Simulation summary

[r2SCAN] baria (BaO) (R-3): ρ_calc = 4.30 g cm⁻³, energy above the lowest-energy combination of other phases = 144 meV per atom, cohesive energy per atom = 5.05 eV/atom [experimental value: BaO (Fm-3m): cohesive energy 5.09 eV per atom (298.15 K, enthalpy of atomisation at 298 K); BaO (rock salt, Fm-3m): density 5.992 g/cm³ (298 K, X-ray density)]
[r2SCAN+rVV10] TiMn3RuP4 (C2/m): volume = 13.4 Å3/atom
[HSEsol] Li3IrH6 (P-31m): calculated energy band gap = 4.62 eV
[r2SCAN] Sr2VO4F (P21/c): calculated minimum direct band gap = 4.41 eV
[r2SCAN] Na4NbB3N6 (Im-3m): ρ_calc = 3.06 g cm⁻³, cohesive energy per atom = 4.99 eV/atom
[r2SCAN] dimagnesium silicate (Mg2SiO4) (P4/nmm): E_f = -2.80 eV/atom [experimental value: Mg2SiO4 (Pnma): formation enthalpy -2174 kJ/mol (298 K)]
[r2SCAN+U] NiMo2O4 (Cc): volume = 11.9 Å3/atom
[r2SCAN] V (P4132), no spin: volume = 13.7 Å3/atom [experimental value: V (Im-3m): volume 13.89 Å³/atom (diffraction)]
[r2SCAN+rVV10] BiSi2Se6 (P63/mcm): E_f = -0.27 eV/atom
[r2SCAN] Ir5Bi (P4/nmm): ρ_calc = 17.79 g cm⁻³, energy above the lowest-energy combination of other phases = 64 meV per atom, cohesive energy per atom = 6.27 eV/atom, total density of states (TDOS) at EF = 0.80 per eV per atom
[r2SCAN+rVV10] Hg2ZnS3 (P42/mmc): volume = 23.4 Å3/atom
[r2SCAN+U] La2NiInO6 (Pc) (remark: the magnetic order is undecided): maximum local magnetic moment = 1.44 Bohr magnetons, μ0M = 0.09 T, unsigned degree of spin polarisation at EF = 100 %, energy of the lowest non-ferromagnetic order relative to the ferromagnetic state = 0.0 meV per magnetic atom